Simulation summary

ordered Cd0.25Zn0.75Se0.25Te0.25S0.5 [Amm2] was studied in DFT (PBEsol) (remark: doubtful), where its εs equals 10.5.
Within DFT (PBEsol), Zn2In2O5 [R3m] (remark: doubtful) is found to have an εs of 16.1.
Within r2SCAN meta-GGA, KAgAu2Se2 [C2/m] is found to have an εs of 11.2.
Within r2SCAN meta-GGA, post-perovskite MgGeO3 [Cmcm] (+2% biaxial strain in the (010) plane, other dimensions held) is found to have an εs of 40.3. Measurements on unstrained MgGeO3 (Pbca) find a static permittivity of 6.8 (polycrystal, microwave dielectric measurement).
Within DFT (PBEsol), Zn2GeO4 [I-42m] is found to have an εs of 7.6. As measured, Zn2GeO4 (R-3) has a static permittivity of 7.02 (polycrystal, infrared dispersion analysis).
Cs2AgBiCl6 double perovskite was studied in DFT (PBEsol), where its εs equals 13.1.
Within DFT (PBEsol), La2O3 [P4_2/mcm] is found to have an εs of 19.1. Measurements on La2O3 (P-3m1) find a static permittivity of 30 (approximate).
Within DFT (PBEsol), HfZr2SiO8 [I-42m] is found to have an εs of 21.5.
InNbO4 [Pnc2] (-2.4% biaxial strain in the (001) plane) was studied in r2SCAN+D3(BJ), where its εs equals 17.9.
Within DFT (PBEsol), Ba2BiSbO6 [C2/m] (+2% uniaxial strain along [100]) is found to have an εs of 32.7.
Within GAM, Na3HCl2 [P-3m1] is found to have an εs of 11.6.
SrCaPI [R3m] was studied in DFT (PBEsol), where its εs equals 12.1.
Within r2SCAN meta-GGA, Cs2RbRhF6 [R-3] (remark: doubtful: this method may have relaxed the cell to another structure than the given one) is found to have an εs of 7.3.
CsHgInF6 [P312] was studied in DFT (PBEsol), where its εs equals 6.6.
Within r2SCAN+D3(BJ)-ATM, CsRb2MgI5 [Immm] is found to have an εs of 7.2.
Within DFT (PBEsol), K2TlInCl8 [I-4] is found to have an εs of 8.3.
KCa2InCl6 [R3] was studied in r2SCAN meta-GGA, where its εs equals 12.0.
Within DFT (PBEsol), RbCsAg3AuP2 [Cm] (remark: doubtful) is found to have an εs of 14.1.
Ga2Te5 [I4/m] (+2.4% uniaxial strain along [001], other dimensions held) was studied in DFT (PBEsol) (remark: doubtful), where its εs equals 25.0.
Within GAM, NaICl2 [P63/mmc] is found to have an εs of 10.0.
Within DFT (PBEsol), LiLaTe2 [P3m1] is found to have an εs of 13.5.
Within r2SCAN meta-GGA, SrClBr [R-3m] (-1% biaxial strain in the (11-20) plane) is found to have an εs of 7.6.
Sr2GeO4 [Fddd] was studied in DFT (PBEsol), where its εs equals 9.0.
Within DFT (PBEsol), GaNbO4 [I-4] is found to have an εs of 4.3.